Computed values

FeB4 in Pnnm, (010) surface, 5.3 Å film | WC | density of states within about 0.2 eV of the Fermi energy: 0.429 states/eV per atom | spin polarisation near the Fermi level: -30.64 % | maximum local spin moment: 0.513 μ_B
B20 rhodium germanide(001), film thickness 9.7 Å | DFT (r2SCAN) | density of states within about 0.2 eV of the Fermi energy: 0.508 states/eV per atom
GaAl5As6 in C2/m, (100) surface, 13.4 Å film | DFT (PBE) (remark: doubtful) | density of states within about 0.2 eV of the Fermi energy: 0.262 states/eV per atom
MoRu(11-20) in P-6m2, film thickness 9.6 Å | DFT (LDA) | density of states within about 0.2 eV of the Fermi energy: 1.023 states/eV per atom
TiReSi, (10-10) film, about 8 Å thick (on the ordered crystal's own axes) | DFT (PBEsol) | density of states within about 0.2 eV of the Fermi energy: 0.769 states/eV per atom
TiZrCN in P4/mmm | DFT (PBEsol) | density of states within about 0.2 eV of the Fermi energy: 0.322 states/eV per atom | average band velocity magnitude at E<sub>F</sub>: 6.199 10⁵ m/s | G<sub>VRH</sub>: 185.8 GPa | Hill Young's modulus E<sub>H</sub>: 449.1 GPa | single-crystal elastic constant C11: 473.6 GPa | single-crystal elastic constant C12: 155.8 GPa; vs measured: TiZrCN (alloy, Fm-3m): Young's modulus = 430 GPa (sound velocity)
BaMg2N2 in P2/m, (110) surface, 10.7 Å film | DFT (PBE) | density of states within about 0.2 eV of the Fermi energy: 0.094 states/eV per atom
VSe<sub>2</sub> (vanadium diselenide) in P-3m1, two-dimensional crystal, 2-layer | PBE+D3(BJ) (remark: not the ground state) | density of states within about 0.2 eV of the Fermi energy: 0.648 states/eV per atom | spin polarisation near the Fermi level: -7.43 % | maximum local spin moment: 0.441 μ_B
Si<sub>3</sub>C(11-20) in R3m, film thickness 13.2 Å | DFT (PBE) | density of states within about 0.2 eV of the Fermi energy: 0.243 states/eV per atom
ZrGe in Pnma, (010) surface, 7.9 Å film | DFT (LDA) | density of states within about 0.2 eV of the Fermi energy: 0.487 states/eV per atom
NiAs-type nickel bismuthide(10-10), film thickness 7.1 Å | DFT (LDA) | density of states within about 0.2 eV of the Fermi energy: 0.944 states/eV per atom
NbN (niobium nitride), film, in (11-20) orientation,, approx. thickness 8 Å, Hf instead of the outermost Nb | r2SCAN+SOC | density of states within about 0.2 eV of the Fermi energy: 0.567 states/eV per atom
TiAl2, (001) film, about 12 Å thick, with Si for the outermost Al | DFT (LDA) | density of states within about 0.2 eV of the Fermi energy: 0.531 states/eV per atom
MnP-type nickel germanide(110), film thickness 8.7 Å | DFT (LDA) | density of states within about 0.2 eV of the Fermi energy: 0.418 states/eV per atom
NaHg, (001) film, about 8 Å thick, with Au for the outermost Hg | DFT (LDA) | density of states within about 0.2 eV of the Fermi energy: 0.351 states/eV per atom
rutile vanadium dioxide(001), film thickness 4.3 Å | DFT (PBEsol) | density of states within about 0.2 eV of the Fermi energy: 0.394 states/eV per atom | spin polarisation near the Fermi level: 97.70 % | maximum local spin moment: 0.815 μ_B
NbWSe<sub>4</sub> in Cm | r2SCAN+D3(BJ) | density of states within about 0.2 eV of the Fermi energy: 0.447 states/eV per atom
Au in Fm-3m | DFT (LDA) | density of states within about 0.2 eV of the Fermi energy: 0.279 states/eV per atom | average band velocity magnitude at E<sub>F</sub>: 13.47 10⁵ m/s
ordered In<sub>0.5</sub>Ga<sub>0.5</sub>P<sub>0.5</sub>Sb<sub>0.5</sub> in R3m | DFT (PBEsol) | density of states within about 0.2 eV of the Fermi energy: 0.151 states/eV per atom | average band velocity magnitude at E<sub>F</sub>: 3.884 10⁵ m/s
B31 nickel monosilicide(100), film thickness 5.2 Å | revPBE | density of states within about 0.2 eV of the Fermi energy: 0.747 states/eV per atom
CrMnP2S6 in C2, sheet, 1 layer | DFT (LDA) | density of states within about 0.2 eV of the Fermi energy: 0.267 states/eV per atom | spin polarisation near the Fermi level: -42.62 % | maximum local spin moment: 4.270 μ_B
beta-iron monoboride | PW91 | density of states within about 0.2 eV of the Fermi energy: 0.776 states/eV per atom | spin polarisation near the Fermi level: -75.26 % | maximum local spin moment: 1.201 μ_B; vs measured: ordered moment = 1.1 μB (for Fe, 4 K, magnetisation)
ScZrCu<sub>2</sub>(110) in P4/mmm, film thickness 9.0 Å | DFT (PBEsol) | density of states within about 0.2 eV of the Fermi energy: 1.174 states/eV per atom
SnCdTe<sub>2</sub>(11-20) in R-3m, film thickness 8.6 Å | DFT (PBE) | density of states within about 0.2 eV of the Fermi energy: 0.122 states/eV per atom